As measured, Te (P3221) has a volume of 33.99 Å³/atom (diffraction). Within PBE+D3(BJ), trigonal Te is found to have an average volume per atom of 32.1 A^3/atom.
CoFe2 [No. 69] (-0.75% equibiaxial strain in (010)) was studied in MEAM (force field), where its average volume per atom equals 11.4 A^3/atom.
Si2GeSn [No. 156] was studied in GFN1-xTB (tight binding), where its average volume per atom equals 25.1 A^3/atom.
beta-ReCl4 (uniaxial [001] strain of -1%) was studied in PBE+D3(BJ), where its average volume per atom equals 23.9 A^3/atom.
Measurements on Ge (Fd-3m) find a volume of 22.64 Å³/atom (298 K, diffraction). Within GFN1-xTB (tight binding), hexagonal-diamond Ge [P63/mmc] is found to have an average volume per atom of 24.3 A^3/atom.
Experiment gives InTe (Fm-3m) a volume of 29.22 Å³/atom (diffraction). Within LDA, InTe [No. 12] is found to have an average volume per atom of 29.4 A^3/atom.
CdNa [No. 59] was studied in PBEsol, where its average volume per atom equals 24.1 A^3/atom.
In experiments on unstrained Sr2FeTaO6 (P21/c), the volume is 12.57 Å³/atom (diffraction). Sr2FeTaO6 [P4/mmm] (+0.5% uniaxial strain along [100]) was studied in MACE-MPA-0 (machine-learned potential), where its average volume per atom equals 13.2 A^3/atom.
Within PBEsol, Zn2HgCdSe4 [No. 156] is found to have an average volume per atom of 25.3 A^3/atom.
When unstrained SrC2 (C2/c) is measured, the volume is 19.25 Å³/atom (diffraction). Within MACE-MPA-0+D3(BJ) (machine-learned potential), SrC2-II [No. 15] (uniaxial [001] strain of -1%) is found to have an average volume per atom of 18.8 A^3/atom.
Experiment gives RuTi (Pm-3m) a volume of 14.47 Å³/atom (diffraction). B2 RuTi was studied in PBEsol, where its average volume per atom equals 14.1 A^3/atom.
Experimentally, ZnO (P63mc) has a volume of 11.90 Å³/atom (298 K, diffraction). Within PBE, zincite (ZnO) is found to have an average volume per atom of 12.3 A^3/atom.
Sn2La3Ca3 [No. 47] (-1.5% equibiaxial strain in (001)) was studied in PET-MAD-S 1.6 (machine-learned potential), where its average volume per atom equals 31.3 A^3/atom.
Within rigid-ion Morse (force field), TiSiO4 [No. 65] (+1.6% equibiaxial strain in (001)) is found to have an average volume per atom of 9.6 A^3/atom.
LiCaNiF6 [P-31c] was studied in PBE+U, where its average volume per atom equals 12.5 A^3/atom.
Cu2RhPt [No. 160] was studied in PBEsol, where its average volume per atom equals 13.0 A^3/atom.
When Cd2Y (P-3m1) is measured, the volume is 24.09 Å³/atom (diffraction). Within PBE, Cd2Y [No. 191] is found to have an average volume per atom of 24.6 A^3/atom.
Within PBE+D3(BJ), TiZnPbS4 [No. 160] is found to have an average volume per atom of 22.3 A^3/atom.
Measurements on Bi2MnCa (P4/nmm) find a volume of 28.05 Å³/atom (diffraction). Within PBEsol, Bi2MnCa [No. 129] is found to have an average volume per atom of 26.0 A^3/atom.
Within PET-MAD-S 1.6 (machine-learned potential), K4Cl3Br [Pmmm] (+1.2% biaxial strain in the (010) plane) is found to have an average volume per atom of 28.4 A^3/atom.
Within MACE-MPA-0 (machine-learned potential), Ta2Si [No. 140] (+1% equibiaxial strain in (100)) is found to have an average volume per atom of 16.4 A^3/atom.
GaAgSSe [No. 5] (I212121 ordering) was studied in PET-OMAD-S (machine-learned potential), where its average volume per atom equals 22.5 A^3/atom.
NbTi2Ge6 [No. 21] (-2% equibiaxial strain in (010)) was studied in PET-OMat-S (machine-learned potential), where its average volume per atom equals 15.8 A^3/atom.
GaInSc2O6 [No. 146] (uniaxial [0001] strain of -2%) was studied in PBEsol, where its average volume per atom equals 11.2 A^3/atom.